Simulation summary

[PET-OMAD-S (machine-learned potential)] Al2LiPd (Fm-3m, No. 225): isotropic aggregate VP = 5.700 km/s, isotropic aggregate VS = 3.006 km/s, θD from elastic constants = 417.0 K
[PBEsol] Al6TaTi (Cmmm, No. 65): isotropic aggregate VP = 7.121 km/s, isotropic aggregate VS = 4.462 km/s, θD from elastic constants = 585.6 K
[PET-OMAD-S (machine-learned potential)] YAg2In (Fm-3m): isotropic aggregate VP = 3.688 km/s, isotropic aggregate VS = 1.734 km/s, θD from elastic constants = 212.9 K
[PBEsol] GaAlN2 (P3m1), +1.2% biaxial strain in the (0001) plane: isotropic aggregate VP = 8.419 km/s, isotropic aggregate VS = 4.885 km/s, θD from elastic constants = 722.6 K
[LDA] rock-salt AsLa (Fm-3m, No. 225): isotropic aggregate VP = 4.681 km/s, isotropic aggregate VS = 2.708 km/s, θD from elastic constants = 294.6 K
[MACE-MPA-0 (machine-learned potential)] fcc Pt: isotropic aggregate VP = 3.913 km/s, isotropic aggregate VS = 1.543 km/s, θD from elastic constants = 207.9 K; vs observed: longitudinal speed of sound 4.131 km/s (298 K, quasi-isotropic), transverse speed of sound 1.67 km/s (polycrystal, 293 K), Debye temperature 234 K (bulk value, not surface)
[PBEsol] B4MgTi (Pmmm, No. 47): isotropic aggregate VP = 11.27 km/s, isotropic aggregate VS = 7.284 km/s, θD from elastic constants = 1151 K
[PET-OMAD-S (machine-learned potential)] cubic RuSe2, at 1.5 GPa: isotropic aggregate VP = 5.885 km/s, isotropic aggregate VS = 3.510 km/s, θD from elastic constants = 449.3 K
[PBEsol] N2SiZn (R3m, No. 160), under biaxial strain of +4.5% in the (11-20) plane: isotropic aggregate VP = 7.095 km/s, isotropic aggregate VS = 4.316 km/s, θD from elastic constants = 635.8 K
[PET-OMAD-S (machine-learned potential)] Pd3Lu (Pm-3m): isotropic aggregate VP = 4.452 km/s, isotropic aggregate VS = 2.398 km/s, θD from elastic constants = 314.4 K
[PET-OMAD-S (machine-learned potential)] CMgNi3 (Pm-3m, No. 221): isotropic aggregate VP = 6.559 km/s, isotropic aggregate VS = 3.361 km/s, θD from elastic constants = 508.1 K; vs observed: Debye temperature 284 K (calorimetric, T³ term of the low-temperature heat capacity)
[PET-OMAD-S (machine-learned potential)] AlB2P3 (Imm2, No. 44): isotropic aggregate VP = 9.318 km/s, isotropic aggregate VS = 5.543 km/s, θD from elastic constants = 756.6 K
[PBEsol] zinc-blende AsIn: isotropic aggregate VP = 4.037 km/s, isotropic aggregate VS = 2.173 km/s, θD from elastic constants = 237.2 K; vs observed: longitudinal speed of sound 4.2 km/s, transverse speed of sound 2.35 km/s, Debye temperature 249 K (sphalerite, 0 K)
[PET-OMAD-S (machine-learned potential)] B2 RuTi (Pm-3m, No. 221): isotropic aggregate VP = 6.260 km/s, isotropic aggregate VS = 3.429 km/s, θD from elastic constants = 471.1 K
[PBEsol] As4BGa3 (P-43m, No. 215): isotropic aggregate VP = 5.320 km/s, isotropic aggregate VS = 3.132 km/s, θD from elastic constants = 379.7 K
[PET-OMAD-S (machine-learned potential)] K2Pt (Fm-3m, No. 225): isotropic aggregate VP = 2.557 km/s, isotropic aggregate VS = 1.789 km/s, θD from elastic constants = 177.0 K